First-principles data

We ran optB88-vdW on Ag2VNbO6 (space group R3, rhombohedral) (remark: doubtful) and found that its m_e* is 1.92 m₀.
When NiAs-type ferrous telluride (+1% uniaxial strain along [0001]) is calculated with PBE+rVV10L, the density of states N(E) averaged over approximately E_F ± 0.2 eV is 0.841 states/eV per atom, the average v_F is 3.449 10⁵ m/s, the spin polarisation in the vicinity of the Fermi level is -9.40 % and the highest spin moment of any atom is 1.549 μ_B. Measurements on unstrained FeTe (P4/nmm) find an ordered moment of 2 μB (for Fe).
We ran GGA-PBEsol on MnFeNi6 (space group P4/mmm, tetragonal) (+1.5% biaxial strain in the (100) plane, other dimensions held) and found that its magnetization M is 1.21 μB/atom.
When ordered Mg2Ge0.5Si0.5O4 (space group P3m1, trigonal) (+1.5% biaxial strain in the (10-10) plane) is calculated with rigid-ion Morse (force field), the volume per atom is 11.3 Å³/atom.
We ran MACE-MPA-0+D3(BJ) (machine-learned potential) on La3ReO8 (space group Cmcm, orthorhombic) (+0.5% uniaxial strain along [100]) and found that its strain-induced change in total energy is 0.106 meV atom⁻¹ and its uniaxial stress (+ tensile, − compressive) is 0.482 GPa.
We ran GGA-PBEsol on PdSeS (space group P2_1/c, monoclinic) (-0.8% biaxial strain in the (010) plane) and found that its strain-induced change in total energy is 1.315 meV atom⁻¹ and its direction-averaged in-plane stress σ_ip (positive for tension) is -1.323 GPa.
We ran PET-OMAD-S (machine-learned potential) on NiSi3P4 (space group I-42m, tetragonal) (+4.5% uniaxial strain along [110]) and found that its volume per atom is 17.5 Å³/atom. Experiment gives unstrained NiSi3P4 (I-42m) a volume of 17.22 Å³/atom (diffraction).
When Pb3SSe2 (space group P-3m1, trigonal) is calculated with MACE-MPA-0 (machine-learned potential) (remark: without LO-TO splitting), the highest optical phonon frequency at Γ is 225 cm^-1.
We ran RPBE on Sc3AlN4 (space group Cmmm) (+1.6% biaxial strain in the (001) plane, other dimensions held) and found that its strain-induced change in total energy is 8.443 meV atom⁻¹ and its direction-averaged in-plane stress σ_ip (positive for tension) is 7.319 GPa.
We ran MACE-MPA-0 (machine-learned potential) on Ba2TiPbO6 (space group P4mm, tetragonal) and found that its Voigt–Reuss–Hill shear modulus is 60.25 GPa, its Hill Young's modulus E_H is 152.1 GPa, its C11 is 228.9 GPa, its C12 is 78.04 GPa, its C13 is 66.70 GPa and its C33 is 124.8 GPa.
We ran rVV10 on orthorhombic FeSe (space group Cmme) (+1.5% biaxial strain in the (001) plane, other dimensions held) and found that its average nearest-neighbor distance is 2.388 angstrom, its smallest first-neighbour distance of iron is 2.388 angstrom and its longest Fe bond length in the first coordination shell is 2.685 angstrom.
When MnS (manganous sulfide) (space group P6_3/mmc, hexagonal) is calculated with GGA-PBEsol, the highest spin moment of any atom is 3.771 μ_B. In the lab, MnS (α, Fm-3m) shows an ordered moment of 5 μB (for Mn, 4.2 K).
When Ba3HfTi2O9 (space group Cm, monoclinic) is calculated with MACE-MPA-0 (machine-learned potential), the volume per atom is 13.9 Å³/atom.
We ran LDA on Ag3Sb (space group Pmm2) (+1.6% uniaxial strain along [100]) and found that its volume per atom is 18.3 Å³/atom. In experiments on unstrained Ag3Sb (Pmm2), the volume is 18.93 Å³/atom (diffraction).
When R8 elemental silicon is calculated with LDA (remark: doubtful), the Voigt–Reuss–Hill shear modulus is 61.62 GPa, the Hill Young's modulus E_H is 148.6 GPa, the Poisson's ratio (Hill) is 0.206, the empirically predicted hardness H_V is 9.305 GPa, the longitudinal sound velocity v_l (polycrystalline) is 7.920 km s⁻¹ and the shear sound speed (polycrystalline) is 4.820 km s⁻¹. Measurements on Si (Fd-3m) find a shear modulus of 68.1 GPa (isotropic-solid value), a Young's modulus of 179 GPa (single crystal, 298 K, whisker), a Vickers hardness of 12 GPa, a longitudinal speed of sound of 9.04 km/s and a transverse speed of sound of 5.84 km/s. Measurements on Si (diamond cubic, Fd-3m) find a Poisson's ratio of 0.28 (300 K, (100) orientation).
We ran GGA-PBEsol on Sr2FeCuO6 (space group Fm-3m, cubic) (-1.2% uniaxial strain along [111]) (remark: doubtful) and found that its average transverse strain is 0.344 %.
When Ga3NSe3 (space group P-62m) (at 4.5 GPa) is calculated with PBE+D3(BJ), the length of lattice vector a is 7.079 angstrom, the lattice constant c is 3.587 angstrom, the density is 4.908 g/cc, the average nearest-neighbor distance is 2.042 angstrom, the smallest first-neighbour distance of gallium is 1.840 angstrom and the longest Ga bond length in the first coordination shell is 1.840 angstrom.
We ran GGA-PBE on cubic perovskite lanthanum aluminium oxide (-2% uniaxial strain along [110]) and found that its theoretical minimum direct energy gap is 3.425 eV. In the lab, unstrained LaAlO3 (R-3c) shows a band gap of 5.6 eV (single crystal, optical measurement).
When ZnSnO2 (space group I4mm, tetragonal) is calculated with SevenNet-0+D3(BJ) (machine-learned potential), the minimum optical phonon frequency ω_min at the Γ point (imaginary modes negative) is 124.7 cm^-1.
When hexagonal nickel monoselenide is calculated with PET-OMat-S (machine-learned potential), the ΔH_f is -0.23 eV/atom. Measurements on NiSe (phase not stated) find a formation enthalpy of -14.7 kcal/mol (precipitated).
We ran PBE0@PBE on K2SbNbO6 (space group Pm, monoclinic) (+4.5% shear strain between [100] and [010]) and found that its theoretical minimum direct energy gap is 3.961 eV.
When FeCo4 (space group I4/mmm) (-2% uniaxial strain along [100]) is calculated with LDA, the magnetization M is 1.71 μB/atom. When unstrained Fe0.2Co0.8 (alloy) is measured, the saturation moment per atom is 1.95 μB.
When ordered Hf1.5Zr0.5N (space group Imma, orthorhombic) is calculated with GGA-PBE, the density of states N(E) averaged over approximately E_F ± 0.4 eV is 0.440 states/eV per atom and the configurational energy (Amm2 ordering taken as zero) is 1.710 meV atom⁻¹.
When ordered PtGe0.5Si0.5 (space group Pmc2_1, orthorhombic) (+1.5% shear strain between [100] and [001]) is calculated with GGA-PBE, the density of states N(E) averaged over approximately E_F ± 0.2 eV is 0.247 states/eV per atom, the strain-induced change in total energy is 0.551 meV atom⁻¹ and the shear stress τ is 0.742 GPa.